## CuGePTe (R3m)
HSE06 hybrid DFT results
computed energy gap: 0.00 eV

## Ba2Mg2Sb2O (P63/mmc)
N12-SX results
computed energy gap: 1.25 eV

## SrIrFeB$_2$ (I-4m2)
HISS results
computed energy gap: 0.00 eV

## Sc$_2$C$_3$N$_6$ (C2/m)
HSE06 hybrid DFT results
computed energy gap: 2.92 eV

## InGa6As5Sb2 (Imm2), +2% biaxial strain in the (001) plane
TM results
computed energy gap: 0.00 eV

## BaLaIr$_2$Ge$_6$ (Amm2)
DFT-LDA results
computed energy gap: 0.00 eV

## chalcopyrite AgInS2 (I-42d), +2% uniaxial strain along [100]
DFT-LDA results
computed energy gap: 0.21 eV
observed: unstrained AgInS2 (I-42d): band gap 1.87 eV (300 K)

## LiCuAl2Se4 (I-4)
evGW@r2SCAN results
computed energy gap: 3.34 eV

## CsK$_2$InCl$_4$ (P2/m)
HSE06 hybrid DFT results
computed energy gap: 4.35 eV

## Sc$_6$AsP$_2$Se$_3$ (C2/m)
GGA-PBEsol results
computed energy gap: 0.00 eV

## HgCu$_4$ (I4/m), uniaxial strain ∥ [110]: +1%
r2SCAN+SOC results
computed energy gap: 0.00 eV

## Cs$_3$Li$_3$P$_2$ (R-3m), cell parameters taken from Cs$_3$Li$_3$As$_2$
HSE06 hybrid DFT results
computed energy gap: 1.71 eV

## zinc-blende GaSb (F-43m), +1.5% biaxial strain in the (110) plane
HSE06 hybrid DFT results
computed energy gap: 0.50 eV
observed: unstrained GaSb (zincblende, F-43m): band gap 0.7 eV (300 K)

## TaO$_2$H (R3m)
HSE06+D3 results
computed energy gap: 4.64 eV

## La$_3$Pt$_6$Cu$_2$Au (C2/m)
HSE06 hybrid DFT results
computed energy gap: 0.00 eV

## B3PAsSb (P3m1)
HISS results
computed energy gap: 1.33 eV